Calculated properties

Within HISS, Ag3Al5 (No. 42) (remark: doubtful) is found to have a DOS near E_F (about ±0.2 eV) of 0.265 states/eV per atom.

Within DFT-HSE06, Ge3LaPt (No. 107) is found to have a DOS near E_F (about ±0.2 eV) of 0.199 states/eV per atom.

AlHf2Ni (No. 25) was studied in HISS, where its DOS near E_F (about ±0.2 eV) equals 0.527 states/eV per atom and its average band velocity magnitude at E_F equals 3.631 10⁵ m/s.

Experiment gives unstrained Cu2MnSnS4 (I-42m) an ordered moment of 4.28 μB (single crystal, for Mn, 2 K, single-crystal neutron diffraction). stannite copper manganese tin sulfide (biaxial ε_∥ = +1.5%, (110) plane) was studied in DFT-PBEsol, where its DOS near E_F (about ±0.2 eV) equals 0.156 states/eV per atom, its degree of spin polarisation around E_F equals 26.54 %, its maximum local spin moment equals 3.963 μ_B, its total energy per atom referenced to zero strain equals 3.329 meV/atom and its mean in-plane normal stress in the tension-positive convention equals 1.809 GPa.

Pt2Ta5Ti (No. 115) was studied in DFT-HSE06, where its DOS near E_F (about ±0.2 eV) equals 0.567 states/eV per atom.

Within SCAN, Au3AsSe4 (P-43m) is found to have a DOS near E_F (about ±0.2 eV) of 0.480 states/eV per atom.

Within vdW-DF, Al3Cu2Ta3 (No. 156) is found to have a DOS near E_F (about ±0.2 eV) of 0.436 states/eV per atom.

AlV2 (No. 63) (at 3 gigapascals) was studied in DFT-PBEsol, where its DOS near E_F (about ±0.2 eV) equals 0.881 states/eV per atom.